BaMn2Ge2 (I4/mmm): theory against experiment

Lattice constant a
- calculated, GGA-PBEsol: 4.025 Å
- measured: 4.473 Å (270 K, neutron powder diffraction)
- measured: 4.47 Å

Lattice constant c
- calculated, GGA-PBEsol: 12.45 Å
- measured: 10.99 Å
- measured: 10.98 Å (270 K, neutron powder diffraction)